Computed values

Al2Se3 in Pna21, -0.8% uniaxial strain along [100] | PBEsol | volume 21 Å³ per atom; vs expt.: unstrained Al2Se3 (Cc): volume = 24.63 Å³/atom (diffraction)
MgNi4Ga3 in R-3m | MACE-MPA-0 (machine-learned potential) | shear modulus (Hill average) 40.88 GPa | Young's modulus (Hill average) 111.4 GPa | elastic constant C11 223.9 GPa | elastic constant C12 104.4 GPa | elastic constant C13 81.27 GPa | elastic constant C33 233.9 GPa
CaCu2O3 in Cmmm | MACE-MPA-0 (machine-learned potential) (remark: without LO-TO splitting) | highest zone-center phonon 564 cm⁻¹
Ir3Fe3Pt in Cmcm | PBEsol | magnetic moment 0.0 μB per atom
NbSeSH in R3m, -1.5% uniaxial strain parallel to [11-20] | r2SCAN | hole mass (harmonic mean over directions) 0.746 m_e
In6N5As in P31m | GFN1-xTB (tight binding) | lowest optical phonon at the zone centre (negative if imaginary) 53.17 cm⁻¹
C12H8Br2AuN4 in P-1, at 7.5 GPa | r²SCAN+D4 (remark: doubtful: the average over energy may be far from the value at the Fermi level itself, and can even change the other way) | density of states within about 0.4 eV of the Fermi level 0.103 states/eV per atom
Zn8S5Se2Te in P3m1 | Stillinger-Weber (force field) | lowest optical phonon at the zone centre (negative if imaginary) 28.88 cm⁻¹
Pb3Ge2O7 in R-3c | SevenNet-0 (machine-learned potential) | formation energy -1.5 eV per atom
Ca2B2SiO7 in P-42_1m, +1% uniaxial strain parallel to [100] | PBEsol | volume 10 Å³ per atom; vs expt.: unstrained Ca2B2SiO7 (P-421m): volume = 10.19 Å³/atom (diffraction)
Ba3Al2In4 in C2/m | PBEsol | volume 31 Å³ per atom
C4H4N6Te5 in P2_1/c | rVV10 | formation energy 0.1 eV per atom
C12H4F4I2O2 in P-1 | r²SCAN+D4 (remark: doubtful: it includes the strain energy of another functional's geometry) | formation energy -0.4 eV per atom
Pb2BeSTe2 in I4/mmm | PBEsol | theoretical smallest direct gap 1.035 eV
Ti4Cr3C2N5 in R3m, constrained to the Hf4Cr3C2N5 lattice | r2SCAN | density of states within about 0.4 eV of the Fermi level 0.421 states/eV per atom | spin polarisation near the Fermi level 27.91 % | largest spin moment on one atom 2.955 μB
UIn in P4/mmm | PET-OMat-S (machine-learned potential) | lowest optical phonon at the zone centre (negative if imaginary) 85.63 cm⁻¹